| Crystal | Symmetry | Case | measured | Theory | Remark | Result |
|---|---|---|---|---|---|---|
| InAlPAs | R3m | Ge_P defect (next to 1 Al and 3 In), 1 in 8 | - | LAK | doubtful: the moment doesn't fit the electron count, so bands are partly filled on this k-mesh | net spin magnetisation per cell 0.778 μB; largest local magnetic moment (spin contribution) 0.204 μB |
| 4H-silicon carbide | P63mc | C_i (q = 0) defect, 32-atom cell | - | PBEsol | doubtful: the moment doesn't fit the electron count, so bands are partly filled on this k-mesh | net spin magnetisation per cell 0.818 μB; largest local magnetic moment (spin contribution) 0.335 μB |
| NiRh2Te4 | Cm | - | - | LDA | - | DOS near E_F (about ±0.4 eV) 0.619 states/eV per atom |
| ordered Ga0.8Al0.2As | Cm | - | - | PBE | - | direction-averaged hole mass m_h (harmonic mean) 0.076 mₑ |
| ordered Zr0.5Ti0.5O2 | Pc | - | Zr0.5Ti0.5O2 (orthorhombic, Pbcn): density 5.15 g/cm³ (theoretical density from unit cell) | r2SCAN | - | a-axis lattice constant 4.976 Å; unit-cell parameter b 4.960 Å; lattice parameter c 5.371 Å; calculated density 5.117 g/cc; average nearest-neighbor distance 1.918 Å; interaxial angle β in the conventional cell 96.10 ° |
| NiSiAs | F-43m | Ga_Si defect, 1 in 8 | - | PBE | - | DOS near E_F (about ±0.4 eV) 0.525 states/eV per atom |
| orthorhombic platinum silicide (001) surface | - | 12.0 Å film | - | WC | doubtful: it includes the strain energy of another functional's geometry | surface energy 1.8 J m⁻² |
| B2 CoFe | Pm-3m | (110) surface, 12.1 Å film | - | PBE | - | work function Φ 4.8 eV |
| γ-InSe | R3m | - | formation enthalpy -118 kJ/mol, or -0.611 eV per atom (at 298 K) | PET-OMat-S (machine-learned potential) | doubtful: it includes the strain energy of another functional's geometry | formation enthalpy -0.5 eV/atom |
| CsRbW4O12 | F-43m | - | - | LDA | doubtful: the cell and its end members may not have kept one structure | energy of mixing ΔE_mix (reference states: CsW2O6 and RbW2O6, both in space group Fd-3m) 0.084 meV atom⁻¹ |
| CoAg2Cu | P4mm | - | - | LDA | - | DOS near E_F (about ±0.2 eV) 0.945 states/eV per atom; Fermi velocity averaged over the Fermi surface 2.752 10⁵ m/s; spin polarisation in the vicinity of the Fermi level -71.53 %; largest local magnetic moment (spin contribution) 1.516 μB |
| CaAl2Si2-type BaCd2As2 | - | - | band gap 0.73 eV (powder, photoluminescence) | PBEsol | doubtful: the gap is so narrow that the bands may be crossed or inverted | calculated band gap 0.1 eV |
| BiSb3Te6 | Cm | neutral Te vacancy (site 2 of 6), 30-atom cell | - | PBE | - | mean outward NN displacement Δr around the defect -0.139 Å; displacement d_max of the most displaced host atom 0.467 Å |
| LaBiAl2O6 | I-42m | La_Bi (q = 0) defect, 40-atom cell | - | PBEsol | - | mean outward NN displacement Δr around the defect -0.002 Å; displacement d_max of the most displaced host atom 0.034 Å |
| Sr4MgZnN4 (100) surface | Cmmm | 8.1 Å film | - | PBEsol | - | surface energy 0.5 J m⁻² |
| AlCu (11-20) surface | P-6m2 | 13.8 Å film | - | r2SCAN | doubtful: the k-mesh, or the interpolation on it, may be too coarse | surface energy 1.2 J m⁻² |